{"formula": "SrLaCu2Ga12", "sg": "I4/mmm, No. 139", "xc": "r2SCAN meta-GGA", "energy of formation [eV/atom]": -0.4}
{"formula": "Ni3Cu", "sg": "R-3m", "xc": "r2SCAN meta-GGA", "remark": "doubtful: it includes the strain energy of another functional's geometry", "energy of formation [eV/atom]": 0.0}
{"formula": "Pd2In", "sg": "Pnma, No. 62", "experiment": "formation enthalpy -181.2 kJ/mol (powder, 320 K, liquid-tin solution calorimetry)", "xc": "r2SCAN meta-GGA", "energy of formation [eV/atom]": -0.6}
{"formula": "Hf2ZrNbS8", "sg": "Pm, No. 6", "case": "atomically thin sheet, 1-layer slab", "xc": "r2SCAN+D3(BJ)", "energy of formation [eV/atom]": -1.6}
{"formula": "Ag2AsSe3", "sg": "Imm2, No. 44", "xc": "PET-MAD-S 1.6 (machine-learned potential)", "energy of formation [eV/atom]": -0.1}
{"formula": "TiCo2NiSi2", "sg": "Pmn21", "xc": "DFT-LDA", "remark": "doubtful: it includes the strain energy of another functional's geometry", "energy of formation [eV/atom]": -0.7}
{"formula": "CaPtZn3", "sg": "Cmcm, No. 63", "xc": "DFT (PBEsol)", "energy of formation [eV/atom]": -0.4}
{"formula": "Ca2ZnNSb", "sg": "P21/m", "xc": "MACE-MPA-0 (machine-learned potential)", "energy of formation [eV/atom]": -0.8}
{"formula": "Ta5Mo4Pt", "sg": "P4/mmm, No. 123", "xc": "PET-OMAD-S (machine-learned potential)", "energy of formation [eV/atom]": -0.3}
{"formula": "ScHf2Zn9", "sg": "C2/m", "xc": "DFT-LDA", "remark": "doubtful: it includes the strain energy of another functional's geometry", "energy of formation [eV/atom]": -0.3}
{"formula": "CuAgHgSiSe2Te2", "sg": "Aem2, No. 39", "xc": "r2SCAN+D3(BJ)", "remark": "doubtful: it includes the strain energy of another functional's geometry", "energy of formation [eV/atom]": -0.2}
{"formula": "Ba3Mg6Pt3AgAu2", "sg": "Fmm2, No. 42", "xc": "SCAN+rVV10", "energy of formation [eV/atom]": -0.8}